Calculations on Li2WO3(TeO3) in P2_1/c with r²SCANh yield an atomic volume of 12 Å³/atom. Experiment gives Li2WO3(TeO3) (P21/c) a volume of 12.21 Å³/atom (293 K, diffraction).
Calculations on Ba4Ga4SnSe12 (barium gallium tin selenide) in P-42_1c with HSE06+D3 yield an atomic volume of 28 Å³/atom. Experiment gives it a volume of 28.69 Å³/atom (153 K, diffraction).
Calculations on matlockite-type BiOI with RPBE (remark: it relaxed far from the starting structure) yield a NAC-corrected ω_max at Γ of 452 1/cm.
Calculations on CsCl-type TmAu in Pm-3m with GGA-PBE yield a lattice parameter along the a axis of 3.553 Å. Experiment gives TmAu (Pm-3m) a = 3.52 Å (diffraction).
With BLYP, we obtain for chalcopyrite CuGaTe2 in I-42d a lattice parameter along the a axis of 6.240 Å and a cell parameter along the c axis of 12.469 Å. As measured, it has a = 5.99, c = 11.91 Å (experimental value quoted from Hahn et al.).
With revPBE, we obtain for omeiite (OsAs2) in Pnnm a lattice parameter along the a axis of 5.490 Å, a unit-cell edge length b of 6.272 Å and a cell parameter along the c axis of 3.063 Å. As measured, OsAs2 (Pnnm) has a = 5.412, b = 6.19, c = 3.013 Å (on the paper's own axes).
Calculations on columbite-type NiNb2O6 with RPBE yield a formation energy from the elements of -2.1 eV per atom.
Calculations on Pt2B (platinum boride) in P6_3/mmc with RPBE yield a total magnetic moment per atom of 0.0 Bohr magnetons per atom.
With r²SCAN, we obtain for Nb3Se5Cl7 in P2_1/m a lattice parameter along the a axis of 8.073 Å, a unit-cell edge length b of 12.711 Å, a cell parameter along the c axis of 8.320 Å and a unit-cell angle β of 108.37 degrees.
With r²SCAN+rVV10, we obtain for Cs2MgSn3Se8 (cesium magnesium tin selenide) in P2_12_12_1 a formation energy from the elements of -0.9 eV per atom.
Calculations on EuF2 (europium fluoride) in Fm-3m with revPBE+D3 (remark: the same as without the splitting, since it is a metal in revPBE+D3) yield a NAC-corrected ω_max at Γ of 271 1/cm. In the lab, it shows a zone-centre LO phonon of 347 cm⁻¹ (fluorite, 298 K).
With LAK, we obtain for intermetallic Sc2Co in I4/mcm a formation energy from the elements of -0.1 eV per atom. Experimentally, it has a formation enthalpy of -80.2 kJ/mol (give or take 0.02, by direct synthesis calorimetry).
With HSE06+D3, we obtain for α-quartz-type GaAsO4 in P3_121 a calculated band gap E_g of 5.5 eV.
With LAK, we obtain for Zn2PN3 in Cmc21 a calculated smallest direct band-gap energy E_g,dir of 4.01 eV.
Calculations on Fe2Mo3O8 (iron molybdenum oxide) in P6_3mc with GGA-PBE yield a lattice parameter along the a axis of 5.813 Å and a cell parameter along the c axis of 9.958 Å. Experiment gives it a = 5.781, c = 10.06 Å (kamiokite).
Calculations on Li2SO4·H2O in P2_1 with HSEsol yield a lattice parameter along the a axis of 5.444 Å, a unit-cell edge length b of 4.790 Å, a cell parameter along the c axis of 8.117 Å and a unit-cell angle β of 107.03 degrees. As measured, it has a = 5.448, b = 4.834, c = 8.141 Å (single crystal, 90 K, single-crystal X-ray diffraction, on the paper's own axes).
With HSE06, corrected for spin-orbit coupling, we obtain for demicheleite-(I) (BiSI) (remark: it relaxed far from the starting structure) a calculated band gap E_g of 1.6 eV. Measurements on it find a band gap of 1.59 eV.
Calculations on Tl3AsS4 in Pnma with HSE yield a calculated band gap E_g of 2.7 eV. Experiment gives it a band gap of 1.8 eV.
With HSE, we obtain for Mo5Ge3 (molybdenum germanide) in P6_3/mcm a formation energy from the elements of 0.0 eV per atom.
With SCAN, we obtain for sodium beta-alumina (NaAl11O17) a calculated band gap E_g of 5.4 eV. In experiments on it, the band gap is 6.0 eV (β-alumina).
With HSE06+D3, we obtain for NaBa4Sb3O12 in Im-3m (remark: of the electrons alone, at long wavelengths) a refractive index n of 1.95 and a birefringence δ of 0.000.
Calculations on cubic Sc2O3 with B3LYP yield an atomic volume of 12 Å³/atom. Experimentally, Sc2O3 (Ia-3) has a volume of 11.80 Å³/atom (diffraction).
Calculations on AgAsSe2 in R-3m with rVV10 yield a formation energy from the elements of -0.1 eV per atom. Experiment gives AgAsSe2 (phase not stated) a formation enthalpy of -54.4 kJ/mol (298 K, EMF).
With vdW-DF3-opt2, we obtain for barite-type PbSO4 a lattice parameter along the a axis of 8.446 Å, a unit-cell edge length b of 5.408 Å and a cell parameter along the c axis of 6.968 Å. In the lab, PbSO4 (Pnma) shows a = 8.48 Å (synchrotron powder XRD, on the paper's own axes).